Simulation summary

W4Fe11Al5 (I4/m)
functional: r2SCAN
atomic volume: 13 Å^3/atom

Li2Eu2BiSb (P21/m)
functional: r2SCAN
atomic volume: 27 Å^3/atom

K2NiF4-type Sr₂CoO₄
functional: r2SCAN
atomic volume: 13 Å^3/atom

HfTaNbO₇ (P1), ISPIN = 1
functional: r²SCAN+rVV10
atomic volume: 10 Å^3/atom

Al2Se3 (Imm2)
functional: r²SCAN+rVV10
atomic volume: 25 Å^3/atom
lab value: Al2Se3 (Cc): volume = 24.63 Å³/atom (diffraction)

ScFeB₄ (Cmmm), ISPIN = 1
functional: PBE
atomic volume: 9 Å^3/atom

BaB2O4 (C2)
functional: r2SCAN
atomic volume: 14 Å^3/atom
lab value: BaB2O4 (R3c): volume = 13.73 Å³/atom (293 K, diffraction)

CaCrF₄ (Fddd)
functional: r²SCAN+U
atomic volume: 13 Å^3/atom

MnB2 (R-3m)
functional: r2SCAN
atomic volume: 8 Å^3/atom
lab value: MnB2 (P6/mmm): volume = 7.93 Å³/atom (diffraction)

ReO3-type calcium hexafluorozirconate
functional: r2SCAN
atomic volume: 19 Å^3/atom

tetragonal RbCrF3 perovskite (I4/mcm)
functional: r2SCAN
atomic volume: 15 Å^3/atom

NdPb₄Sb₄ (P3̄m1)
functional: r²SCAN+rVV10
atomic volume: 33 Å^3/atom

ScGeTe (P4/nmm)
functional: r2SCAN
atomic volume: 22 Å^3/atom

PtSn₂S₆ (P3̄1m)
functional: r²SCAN+rVV10
atomic volume: 22 Å^3/atom

Li₂BaSi₂ (I4/mmm)
functional: r2SCAN
atomic volume: 22 Å^3/atom

Ag₄SeS (Amm2)
functional: r2SCAN
atomic volume: 21 Å^3/atom